We ran MACE-MPA-0 (machine-learned potential) on PdNi3Ge2Si2 in Pm (+1.5% biaxial strain in the (010) plane, other dimensions held) and found that its total energy per atom referenced to zero strain is 5.648 meV per atom and its average of the two in-plane principal stresses (tension taken as positive) is 4.271 GPa. We ran MACE-MPA-0 (machine-learned potential) on Al2NP in P3m1 and found that its Voigt–Reuss–Hill shear modulus is 54.36 GPa, its Young's modulus (Voigt–Reuss–Hill average) is 141.4 GPa, its elastic modulus C11 is 175.1 GPa, its elastic modulus C12 is 84.07 GPa, its elastic modulus C13 is 74.48 GPa and its elastic modulus C33 is 255.9 GPa. We ran MACE-MPA-0 (machine-learned potential) on MnFePtNi in Pmm2, #25 (-0.5% biaxial strain in the (001) plane) and found that its cell volume per atom is 13.1 Å3/atom. As measured, unstrained TiO2 (anatase, I41/amd) has a hole mass of 0.8 m_e (298 K). When rutile TiO2 (-1.5% biaxial strain in the (001) plane) is calculated with PBE, the hole effective mass mh* harmonically averaged over directions is 2.260 m₀, the total energy per atom referenced to zero strain is 5.323 meV per atom and the average of the two in-plane principal stresses (tension taken as positive) is -5.342 GPa. When γ-TiCu in P4/nmm (at 2 GPa) is calculated with PBE (remark: without LO-TO splitting), the highest optical phonon frequency at Γ is 306 cm-1. When ZrSi2 in Cmcm is calculated with PBEsol, the N(E) within ~0.2 eV of EF is 0.244 states/eV per atom. We ran LDA on ordered CuS0.5Se0.5 in P4mm, #99 and found that its elastic modulus C13 is 34.32 GPa, its elastic modulus C33 is 70.07 GPa, its elastic modulus C44 is 12.10 GPa and its Poisson's ratio (Voigt–Reuss–Hill average) is 0.340. When PtSn4 (Ccce) is measured, the band gap is 0 eV (orthorhombic PtSn4 type, metallic, no gap). We ran rev-vdW-DF2 on PtSn4 in Ccce, #68 and found that its computed band-gap energy is 0.00 eV. We ran CHGNet 0.3.0 (machine-learned potential) on ordered Ga0.25Al0.75N in P-4m2, #115 (-1.2% biaxial strain in the (110) plane) (remark: without LO-TO splitting) and found that its highest optical phonon frequency at Γ is 738 cm-1. We ran GFN1-xTB (tight binding) on Sn2Ge5Si5 in P3m1, #156 and found that its bulk modulus B is 67 GPa. We ran LDA on TiGeSi in Fdd2, #43 and found that its N(E) within ~0.2 eV of EF is 0.372 states/eV per atom. When Sc2PCl in Fmmm, #69 (at 9 GPa) is calculated with rSCAN, the N(E) within ~0.2 eV of EF is 0.568 states/eV per atom.